DFT results

* Sn2Zn2SbP3 [C2, No. 5]: r2SCAN volume per atom 24.6 Å3/atom
* AgSbSn [Pmc21, No. 26]: PET-OMat-S (machine-learned potential) volume per atom 25.2 Å3/atom
* BiInS3 [Cmc21, No. 36]: PBEsol+D3 calculated minimum vertical band gap 1.607 eV; vs expt.: BiInS3 (Pnma): band gap 1.3 eV (film, 500 nm, optical absorption)
* W [Pm-3n, No. 223], +0.75% equibiaxial strain in (001): HSE06 near-Fermi-level density of states (DOS, window half-width ≈ 0.2 eV) 0.262 states/eV per atom, E_strain 3.981 meV atom⁻¹, ⟨σ∥⟩ (tension positive) 5.273 GPa
* ZnLaAsO [R-3m, No. 166]: BLYP formation energy -2.01 eV per atom
* HfAg2Cl6 [P-31m, No. 162]: LDA volume per atom 23.0 Å3/atom
* FeTe [P63/mmc]: MACE-MPA-0 (machine-learned potential) lowest zone-center optical phonon frequency (negative if imaginary) 67.53 1/cm
* FeSi-type RuSi, +1% [110] uniaxial strain: PBEsol E_strain 1.189 meV atom⁻¹, axial stress under uniaxial loading (tensile positive) 2.939 GPa
* SnW2S3Se3 [Cm, No. 8], +0.8% equibiaxial strain in (001): PET-OMat-S+D3(BJ) (machine-learned potential) E_strain 1.138 meV atom⁻¹, ⟨σ∥⟩ (tension positive) 1.087 GPa
* Al3CuNi2Y3 [P-62m, No. 189]: MACE-MPA-0 (machine-learned potential) polycrystalline shear modulus in the Voigt-Reuss-Hill approximation 41.66 GPa, E_VRH 107.1 GPa, C11 131.4 GPa, C12 51.28 GPa, C13 69.08 GPa, C33 108.6 GPa
* Al2Pt3Sc [P4/mmm, No. 123]: r2SCAN ρ_calc 12.28 g/cc, mean NN distance 2.663 Å, unit-cell parameter a 3.068 Å, lattice parameter c 9.833 Å, average Pt-site bond length (14 nearest neighbors) 2.901 Å
* InV3 [Pm-3n, No. 223]: PBEsol (remark: doubtful: the cell is unstable against strain in DFT) C11 181.4 GPa, C12 160.2 GPa, C44 -15.28 GPa
* stannite ZnAg2SiS4: r2SCAN (remark: without LO-TO splitting) highest optical phonon frequency at Γ 510 1/cm
* SrCaNBr [R3m]: PET-MAD-S 1.6 (machine-learned potential) (remark: without LO-TO splitting) highest optical phonon frequency at Γ 386 1/cm
* GaAlAs2 [Pmc21]: GFN1-xTB (tight binding) volume per atom 22.8 Å3/atom
* FeB-type ZrGe: PBEsol calculated VBM–CBM gap 0.00 eV; vs expt.: band gap 0 eV (metallic, no gap)
* CdSnS2 [P3m1, No. 156], in the unit cell of SnHgS2: PBEsol (remark: doubtful) Fermi velocity averaged over the Fermi surface 3.343 10⁵ m/s
* HfZrIn [P4/nmm]: HSE06 near-Fermi-level density of states (DOS, window half-width ≈ 0.2 eV) 0.650 states/eV per atom
* SiO2 [P6322, No. 182]: AK13 calculated minimum vertical band gap 8.498 eV; vs expt.: SiO2 (P42/mnm): optical gap 8.75 eV (single crystal, 290 K, optical absorption threshold)
* Al2Co2Si [P-3m1, No. 164]: LDA near-Fermi-level density of states (DOS, window half-width ≈ 0.2 eV) 0.587 states/eV per atom
* BaHBrCl [Pm]: TM volume per atom 26.3 Å3/atom
* Pb3ZrSr4O12 [P-1, No. 2], +1.6% equibiaxial strain in (010): vdW-DF2 calculated VBM–CBM gap 1.28 eV
* GaNb4GeC2 [P-6m2, No. 187]: PBEsol (remark: without LO-TO splitting) highest optical phonon frequency at Γ 643 1/cm
* AuNb2C [P63/mmc, No. 194]: PET-OMat-S (machine-learned potential) volume per atom 15.3 Å3/atom